## D022 Pt3V
PET-OMat-S (machine-learned potential) results
formation energy: -0.46 eV per atom
experimental value: formation enthalpy -110 kJ/mol (direct synthesis calorimetry at 1473 K)

## RuGe4 (P3_121)
PET-OMat-S (machine-learned potential) results
bulk modulus: 99 GPa